When Ag6Mn5AuF36 [P-1] is calculated with r2SCANh (remark: the magnetic order is undecided), the maximum on-site magnetic moment is 2.44 μ_B, the net magnetization is 0.19 T and the min(E_non-FM) − EFM is -13 meV per magnetic atom.

We ran r2SCAN+U+rVV10 on CoCrO4 [R-3] and found that its maximum on-site magnetic moment is 2.45 μ_B, its net magnetization is 0.00 T and its min(E_non-FM) − EFM is -17 meV per magnetic atom.

When MgVO2 [I41/amd] is calculated with HSE06, the maximum on-site magnetic moment is 2.18 μ_B, the net magnetization is 0.00 T and the min(E_non-FM) − EFM is -242 meV per magnetic atom.

We ran r²SCAN on Ti17Ru25Rh6Ge16 [I-43m] (remark: the magnetic order is undecided) and found that its maximum on-site magnetic moment is 0.11 μ_B, its net magnetization is 0.02 T, its Fermi-level spin polarization magnitude is 75 % and its min(E_non-FM) − EFM is 1 meV per magnetic atom.

When CuCl2 [Cmc21] is calculated with HSE06+D3, the maximum on-site magnetic moment is 0.64 μ_B, the net magnetization is 0.00 T and the min(E_non-FM) − EFM is -6 meV per magnetic atom. As measured, CuCl2 (C2/m) has an ordered moment of 0.5 μB (for Cu, at 2 K, by neutron diffraction, on a powder).

We ran r²SCAN on CaLa2Co [Pnma] (remark: the magnetic order is undecided) and found that its maximum on-site magnetic moment is 0.05 μ_B, its net magnetization is 0.04 T and its Fermi-level spin polarization magnitude is 10 %.

We ran r2SCAN+rVV10 on CuIn2Al2F15 [P-1] and found that its maximum on-site magnetic moment is 1.17 μ_B, its net magnetization is 0.00 T and its min(E_non-FM) − EFM is -122 meV per magnetic atom.

When Fe2TeO6 [P321] is calculated with r2SCAN+rVV10, the maximum on-site magnetic moment is 3.86 μ_B, the net magnetization is 0.00 T and the min(E_non-FM) − EFM is -171.2 meV per magnetic atom. In experiments on Fe2TeO6 (P42/mnm), the ordered moment is 4.19 μB (for Fe, 4.2 K).

When AgSnF6 [P-1] is calculated with r²SCAN, the maximum on-site magnetic moment is 0.62 μ_B, the net magnetization is 0.00 T and the min(E_non-FM) − EFM is -2 meV per magnetic atom.

We ran r²SCAN on Ba6RuO8 [I4/mmm] (remark: the magnetic order is undecided) and found that its maximum on-site magnetic moment is 1.10 μ_B, its net magnetization is 0.08 T, its Fermi-level spin polarization magnitude is 92 % and its min(E_non-FM) − EFM is 0.0 meV per magnetic atom.

We ran r2SCAN+U on CuMn2GaO6 [C2/c] and found that its maximum on-site magnetic moment is 3.30 μ_B, its net magnetization is 0.00 T and its min(E_non-FM) − EFM is -1 meV per magnetic atom.

When PaPt [Cmcm] is calculated with r²SCAN (remark: the magnetic order is undecided), the maximum on-site magnetic moment is 0.48 μ_B, the net magnetization is 0.18 T, the Fermi-level spin polarization magnitude is 9 % and the min(E_non-FM) − EFM is 2 meV per magnetic atom.